| crystal | space group | system | theory | volume [Å³/atom] | experiment |
|---|---|---|---|---|---|
| orthorhombic CNTS (Cu2NiSnS4) | Fmm2 | - | PET-OMat-S (machine-learned potential) | 19.3 | - |
| orthorhombic MgO8SnV2 | Amm2 | - | SevenNet-l3i5 (machine-learned potential) | 12.6 | - |
| W3MoO12 | R-3 | - | PET-OMAD-S (machine-learned potential) | 13.7 | - |
| zinc gallium oxide spinel | - | ε_[111] = +1%, uniaxial | DFT-PBEsol | 10.4 | - |
| orthorhombic Hf3N2Zr | Amm2 | -3% (001) biaxial strain | PET-OMAD-S (machine-learned potential) | 14.7 | - |
| tetragonal MgO2Zn | P4mm | - | DFT-r2SCAN | 9.5 | - |
| hexagonal BaI2LuP | P-6m2 | under 6 GPa pressure | rVV10 | 36.3 | - |
| rhombohedral PbSe2Sn | R-3m | - | DFT-PBEsol | 27.8 | - |
| orthorhombic As3Co3Tm | Pnma | - | DFT-PBE | 16.3 | - |
| hexagonal manganese bismuthide (MnBi) | P6_3/mmc | under 4.5 GPa pressure | MACE-MPA-0 (machine-learned potential) | 21.3 | MnBi (P63/mmc) at ambient pressure: volume 24.50 Å³/atom (diffraction) |
| rhombohedral Li2NbO6Ta | R3 | - | DFT-PBE | 10.8 | - |
| orthorhombic Si8Ti3V | C222 | - | SevenNet-l3i5 (machine-learned potential) | 13.8 | - |